Computed values

compound & space group & case & theory & calculated E_gap [eV] & experiment \\
\hline
NaClF6 & R-3 & - & PBEsol+D3(BJ) & 2.95 & - \\
orthorhombic CInTi3 & Cmmm & - & hybrid DFT (HSE06) & 0.00 & - \\
monoclinic ordered Zr0.5Ti0.5Te3 & Pm & - & LDA (VWN) & 0.00 & - \\
rhombohedral ordered AlP0.5Sb0.5 & R3m & under biaxial strain of +2.4% in the (0001) plane & LAK & 0.84 & - \\
Ca6S5Se & C2/m & -2% uniaxial strain along [100] & evGW0@r2SCAN & 4.31 & - \\
tetragonal Ba2FInO3 & P4/nmm & under biaxial strain of -2% in the (001) plane & DD-PBE0 & 4.73 & unstrained Ba2FInO3 (P4/nmm): band gap 4.28 eV (powder, diffuse reflectance) \\
monoclinic AgHgPSe4 & Pc & - & hybrid DFT (HSE06) & 1.83 & - \\
trigonal Cd2RaSb2 & P-3m1 & in the unit cell of RaCd2As2 & hybrid DFT (HSE06) & 0.97 & - \\
SnVS4 & P2/m & - & PBEsol+DMFT & 0.00 & - \\
rhombohedral ordered InP0.125As0.75Sb0.125 & R3m & - & hybrid DFT (HSE06) & 0.00 & - \\
trigonal MoS6TaTi & P3m1 & - & rVV10 & 0.00 & - \\
cubic RhY & Pm-3m & in the unit cell of RhIn & SCAN & 0.00 & - \\
GaAl2As3 & I-4m2 & - & DFT (r2SCAN) & 1.75 & - \\
rock-salt SrO & Fm-3m & - & hybrid DFT (HSE06) & 4.77 & band gap 5.7 eV \\
YLuZr & P3m1 & - & hybrid DFT (HSE06) & 0.00 & - \\
monoclinic ordered In0.25Al0.75As0.25Sb0.75 & Cm & under biaxial strain of +2% in the (001) plane & M06 & 1.27 & - \\
tetragonal GeO2 & I4_1/amd & - & DFT-LDA & 2.53 & GeO2 (rutile, P42/mnm): band gap 4.6 eV (single crystal, spectroscopic ellipsometry) \\
hexagonal P4Ru6Sc & P-6m2 & - & hybrid DFT (HSE06) & 0.00 & - \\
orthorhombic ordered Mg0.2Zn0.8Se0.2Te0.8 & Imm2 & -1.2% axial strain in the [001] direction & DFT (r2SCAN) & 1.86 & - \\
tetragonal CNZr4 & I-4m2 & - & AM05 & 0.00 & - \\
rhombohedral BrCa2N & R3m & - & GW (G₀W₀@r2SCAN) & 3.68 & - \\
rhombohedral LaLuN2 & R-3m & - & HSEsol+SOC & 0.74 & - \\
tetragonal CuGaSr & P4/nmm & in the unit cell of SrRhGa & hybrid DFT (HSE06) & 0.00 & - \\
ZnHg3SeTe3 & R3m & - & PBEsol+U & 0.00 & - \\